First-principles data

- LaInN₂ [P4/mmm, No. 123]: r2SCAN+rVV10 average volume per atom 15.9 A^3/atom
- Co₂PtNi [Cmmm, No. 65], -2.25% uniaxial strain along [001]: EAM (force field) average volume per atom 11.7 A^3/atom
- cinnabar HgTe [P3121]: PET-MAD-S 1.6 (machine-learned potential) average volume per atom 33.3 A^3/atom; vs experimental value: HgTe (F-43m): volume 33.50 Å³/atom (diffraction)
- Mg₂Ag₃In₃ [P6̄m2, No. 187]: PET-OMat-S (machine-learned potential) average volume per atom 21.0 A^3/atom
- ordered InP₀.₅Sb₀.₅ [R3m, No. 160], at 3 GPa: PET-OMat-S (machine-learned potential) average volume per atom 29.5 A^3/atom
- ordered InTe₀.₅Se₀.₅ [R3m, No. 160]: optB88-vdW average volume per atom 34.3 A^3/atom
- BiTaO₄ [Cmmm, No. 65]: GGA-PBEsol average volume per atom 14.1 A^3/atom; vs experimental value: BiTaO4 (Pnna): volume 13.72 Å³/atom (diffraction)
- Zr₄C₃N [Pm3̄m, No. 221]: MACE-MPA-0 (machine-learned potential) average volume per atom 12.9 A^3/atom
- CoPdNi₂Ge₄ [Pm, No. 6], -1.2% biaxial strain in the (001) plane: GGA-PBEsol average volume per atom 13.5 A^3/atom
- CoInNi [P3m1]: MACE-MPA-0 (machine-learned potential) average volume per atom 14.8 A^3/atom
- SbTaC₂ [R3m, No. 160]: LDA average volume per atom 18.2 A^3/atom
- fcc Ru: vdW-DF2 average volume per atom 15.0 A^3/atom; vs experimental value: Ru (P63/mmc): volume 13.55 Å³/atom (diffraction)
- CuZr [Pm3̄m, No. 221]: revPBE average volume per atom 17.6 A^3/atom
- ordered Ta₀.₅Nb₀.₅C [R3̄m, No. 166]: r²SCAN average volume per atom 11.2 A^3/atom
- ordered Sn₀.₂₅Ge₀.₂₅Si₀.₅O₂ [Pmmm, No. 47], +1% uniaxial strain along [010]: revPBE+D3(BJ) average volume per atom 9.5 A^3/atom
- Ba₃DyFeS₆ [R3̄c, No. 167]: GGA-PBE average volume per atom 25.1 A^3/atom